DFT results

HfSTe, freestanding sheet / DFT-HSE06 (remark: doubtful) / conduction band minimum below the vacuum level: 4.45 eV
Mn4O3S3 [R32], +3% biaxial strain in the (0001) plane, other dimensions held / DFT-PBE (remark: doubtful: the gap is so narrow that the bands may be crossed or inverted) / computed smallest direct gap: 0.243 eV
TiNbGe2Si2 [F222, orthorhombic] / DFT-PBEsol / enthalpy of formation: -0.55 eV atom⁻¹
MnFeP2 [Pmn21, orthorhombic], +2.25% shear deformation between [001] and [100] / PET-OMat-S (machine-learned potential) / strain energy Es: 2.408 meV/atom / shearing stress: 3.049 GPa
cinnabar-type HgSe [P3221], +0.75% biaxial strain in the (0001) plane / HSEsol / computed smallest direct gap: 1.276 eV [lab value: unstrained HgSe (F-43m): band gap 0.0 eV (zero-gap material)]
Ni8In3Bi [P-6m2] / DFT-r2SCAN / mean atomic volume: 14.0 Å³/atom
CuInF2Cl2 [P4mm] / DFT (LDA) / mean atomic volume: 15.5 Å³/atom
Ge3N4 [I-43d, cubic] / DFT-PBEsol / compression modulus: 190 GPa [lab value: Ge3N4 (Fd-3m): bulk modulus 322 GPa (laser ultrasonics)]
Ta3MoO6 [R3] / r2SCAN+rVV10 (remark: doubtful: it includes the strain energy of another functional's geometry) / enthalpy of formation: -2.24 eV atom⁻¹
Pb5STe4 [I4/mmm, tetragonal] / DFT-PBE / a: 4.582 Å / cell length c: 32.26 Å / D_calc: 7.740 g/cc / mean nearest-neighbour (NN) spacing: 3.154 Å
TiPtS4 [P2/m, monoclinic], at a pressure of 3 GPa / PBE+D3(BJ) / longest Ti–neighbour distance in the first coordination sphere: 2.424 Å / volume change: -5.894 %
InAlO3 [C2/m, monoclinic] / DFT-PBE (remark: doubtful) / reciprocal of the direction-averaged inverse hole effective mass: 4.808 mₑ
SbTiNbO6 [P-1], +0.5% biaxial strain in the (001) plane / PET-MAD-S 1.6 (machine-learned potential) / mean atomic volume: 12.4 Å³/atom
orthorhombic Cu2GeSe3 [Imm2, orthorhombic] / DFT-r2SCAN / density of states within about 0.2 eV of the Fermi energy: 0.127 states/eV per atom
NiAs-type NiS / PET-OMat-S (machine-learned potential) / mean atomic volume: 13.3 Å³/atom [lab value: volume 13.71 Å³/atom (300 K, diffraction)]
cristobalite-like BPO4 / DFT-r2SCAN / wavenumber of the lowest-lying optical phonon at the Brillouin zone centre (negative if imaginary): 238.3 cm-1
Pt3PdGeSi3 [Pm, monoclinic] / optB88-vdW / mean atomic volume: 15.9 Å³/atom
Sr2RuNbO6 [P4/mmm] / DFT-PBEsol / enthalpy of formation: -2.50 eV atom⁻¹
Ni5V2Ge5 [Cmcm, orthorhombic] / DFT-PBE / mean atomic volume: 13.5 Å³/atom
SnGeTe2 [R-3m, rhombohedral] / DFT (LDA) / mean atomic volume: 27.9 Å³/atom
TaWTi6C8 [P2/m, monoclinic] / DFT-PBEsol / shortest C–X distance (X in the first shell): 2.141 Å / longest C–neighbour distance in the first coordination sphere: 2.186 Å
In2TeS [R-3m], at 2 GPa / DFT-PBEsol / mean atomic volume: 24.3 Å³/atom
BaAl2 [Fd-3m, cubic] / PBEsol+D3(BJ) / compression modulus: 52 GPa
SrGa2In2 [Imm2] / SevenNet-l3i5 (machine-learned potential) / mean atomic volume: 25.9 Å³/atom
MgZnO2 [Pmc21, orthorhombic] / PBEsol+D3(BJ) / computed smallest direct gap: 2.031 eV [lab value: MgZnO2 (alloy, P63mc): band gap 4.5 eV (film)]
CdMn3Te4 [P-3m1, trigonal], antiferromagnetic order between adjacent (10-10) planes / DFT-PBE / density of states within about 0.4 eV of the Fermi energy: 0.341 states/eV per atom / largest single-site spin moment (m_max): 4.121 Bohr magnetons / energy referenced to the solution from a ferromagnetic initial guess: -73.89 meV per Mn atom
Mg3ZnO4 [P4/mmm, tetragonal] / HSE06@PBE / computed smallest direct gap: 5.619 eV
GeSiO4 [F-43m, cubic] / rigid-ion Morse (force field) / compression modulus: 123 GPa
Co4HfZrSi4 [Cmmm, orthorhombic], -1.5% uniaxial deformation along [010] / DFT-PBE / longest Zr–neighbour distance in the first coordination sphere: 3.026 Å / mean lateral strain ε_lat: 0.465 %
InGaP2 [P3m1, trigonal], (0001)-plane biaxial strain: -0.8% / PW91 / mean atomic volume: 23.7 Å³/atom
YIn4N5 [I4/m] / DFT-PBE / reciprocal of the direction-averaged inverse hole effective mass: 0.583 mₑ / Hill shear modulus: 91.30 GPa / VRH-averaged elastic modulus E: 229.0 GPa / elastic stiffness c11: 271.9 GPa / elastic stiffness c12: 102.0 GPa
TaWSe2Te2 [P3m1], +3% biaxial strain in the (0001) plane / rev-vdW-DF2 (remark: doubtful) / strain energy Es: 20.91 meV/atom